Formula, Symmetry, Case, Theory, Remark, Ionization potential (IP) [eV], measured
(001) baddeleyite-type TiO2 surface, -, 10.0 Å slab, DFT-LDA, -, 8.00, "TiO2 (P42/mnm): ionisation energy = 7.36 eV (single crystal, (001) face, photoelectron spectroscopy)"
ZnSnAsSb, R3m, "(11-20) surface, 8.5 Å film", r2SCAN meta-GGA, -, 4.89, -
(001) NiNbO4 surface, #13, 7.5 Å slab, r2SCAN meta-GGA, -, 7.26, -
(11-20) TiSiC2 surface, #156, 8.1 Å slab, RPBE, -, 4.18, -
(100) theta-Al2O3 surface, -, 5.7 Å slab, DFT (PBE), -, 6.98, -
Ta2O5, Cmmm, "(010) surface, 19.5 Å film", HSE06@PBE, -, 6.83, -
Pb3SnI8, #10, "ultrathin sheet, 1L nanosheet", DFT-LDA, -, 6.23, -
ZrNF, F-43m, "(110) surface, 7.3 Å film", DFT (PBEsol), -, 5.29, -
ZrSSe, #156, "ultrathin sheet, 1L nanosheet", HSE06@PBE, -, 6.33, -
PbSe, #63, "ultrathin sheet, thickness of 2 layers", HSEsol, -, 4.88, -
BiInSe3, -, "sheet, under -0.8% of biaxial strain in its plane", HSE06+D3(BJ)-ATM, doubtful, 6.64, -
Sn2Ge6S3Se5, Pm, "sheet, 1 layer", DFT-LDA, -, 4.67, -
rhombohedral MoS2, -, "ultrathin sheet, thickness of 3 layers", HSE06@PBE, doubtful, 5.46, "MoS2 (2H monolayer, P63/mmc): ionisation energy = 6.02 eV (monolayer, UPS)"
Zr2TiSnS8, -, sheet, HSEsol, -, 6.90, -
GaAs, -, "(10-10) surface slab, ≈10 Å thick, As → Sb substitution at the outermost As sites", HSE06@PBE, -, 4.41, -
(001) Hf2S3O surface, #4, 13.1 Å slab, HSE06@PBE, -, 5.95, -
Sc3AlN4, R-3m, "(11-20) surface, 4.7 Å film", DFT (PBE), -, 3.44, -
BiSb5Se3Te6, #8, "ultrathin sheet, thickness of 2 layers", DFT-LDA, -, 5.15, -
(010) InGaN2 surface, #8, 6.7 Å slab, PW91, -, 5.46, -
WTe2, -, sheet, DFT-LDA, -, 4.98, -
(010) Al5InP3As3 surface, #8, 6.0 Å slab, DFT-LDA, -, 5.52, -
(11-20) Mg4SSe3 surface, #187, 6.7 Å slab, r2SCAN meta-GGA, -, 5.75, -
(0001) rh-In2O3 surface, -, 9.7 Å slab, DFT-LDA, -, 7.17, In2O3 (Ia-3): ionisation energy = 8.15 eV
PbSnO2, #99, "ultrathin sheet, 1L nanosheet", r2SCAN meta-GGA, doubtful, 5.99, -
HfSn3S8, #12, "ultrathin sheet, thickness of 2 layers", rev-vdW-DF2, -, 6.75, -
(101) Bi2O2Se surface, #139, 11.0 Å slab, PBE0@PBE, -, 5.45, "Bi2O2Se (I4/mmm): ionisation energy = 5.1 eV (n-type, valence band level)"
(0001) 4H-Ge surface, #194, "slab thickness 20.0 Å, H-passivated", r2SCAN meta-GGA, -, 4.33, -
(100) monoclinic Ga2O3 surface, -, 17.9 Å slab, WC, -, 7.24, -
(110) LiAgCl2 surface, #123, 10.7 Å slab, HSE06@PBE, -, 6.20, -
(100) LaSi2NbO8 surface, #119, 10.3 Å slab, HSE06@PBE, -, 8.11, -
BNbO4, I41/amd, "(110) surface, 8.9 Å film", DFT (PBE), -, 7.87, -
(100) ZrTiO4 surface, #31, 7.9 Å slab, PBE+U, -, 7.08, -